PbCd4Te5 (R3m) was studied in GGA-PBEsol, where its calculated smallest direct gap equals 0.887 eV.
Within r²SCAN, strontium calcium silver oxide (SrCaAg₂O₄) (C2/m) is found to have a volume of 15 Å³/atom.
rubidium gold sulfide (RbAuS₂) (Cmcm) was studied in HSE, where its lattice constant a equals 5.756 Å, its lattice constant b equals 13.96 Å, its lattice constant c equals 6.983 Å, its density equals 4.104 g/cm³ and its mean distance to the nearest neighbour equals 2.615 Å.
barium thallium niobium oxide (Ba₂TlNbO₆) (C2/m) was studied in GGA-PBEsol, where its energy of formation equals -2.4 eV/atom.
Within r²SCAN, Sn₃As₂Se₃Te₃ (C2/m) (at the lattice parameters of Sn₃Sb₂Se₃Te₃) is found to have a density of states within about 0.4 eV of the Fermi level of 0.371 states/eV per atom.
iron thallium oxide (FeTlO₃) (R3̄) (+1.5% shear deformation between [11̄00] and [112̄0]) was studied in r²SCAN, where its mean distance to the nearest neighbour equals 1.954 Å, its shortest distance from Fe to its first shell of neighbours equals 1.840 Å and its longest distance from Fe to its first shell of neighbours equals 1.850 Å.
Within GGA-PBEsol, Mo₄Pt₅Pd intermetallic (P4/mmm) is found to have a bulk modulus of 285 GPa.
Within PET-OMAD-S (machine-learned potential), Na3Ag3As2 (R-3m) is found to have a volume of 23 Å³/atom.
MnAg₂ intermetallic (C2/m) ((010) plane strained biaxially by +1%) was studied in GGA-PBEsol, where its calculated band gap equals 0.0 eV.
A-gadolinium oxide ((101̄0) plane strained biaxially by +1%) was studied in SOGGA11, where its volume equals 15 Å³/atom. Experiment gives unstrained Gd2O3 (Ia-3) a volume of 15.70 Å³/atom (diffraction).
Within PET-OMat-S (machine-learned potential), MgCd6S7 (R3m) (+1.5% biaxial strain in the (0001) plane) is found to have an energy relative to the unstrained cell of 3.352 meV/atom and a mean in-plane stress, positive in tension of 1.356 GPa.
Within r²SCAN, indium gallium aluminum nitride (In₆GaAlN₈) (P3m1) ((0001) plane strained biaxially by -1.2%) is found to have a strain normal to the (0001) plane of 0.816 %.
Within HSE, MgAu2Al (Fm-3m) (remark: doubtful) is found to have a mean Fermi velocity of 16.14 10⁵ m/s.
Pt₂Pd₃ intermetallic (I4/mmm) was studied in PBEsol+SOC, where its calculated band gap equals 0.0 eV.
Within GGA-PBEsol, Hf₄Co₂NiIr intermetallic (Pmm2) is found to have a volume of 16 Å³/atom.
Within r²SCAN, Y₂NiZn intermetallic (P2₁/m) (uniaxial strain ε = +1.6% along [001]) is found to have a calculated band gap of 0.0 eV.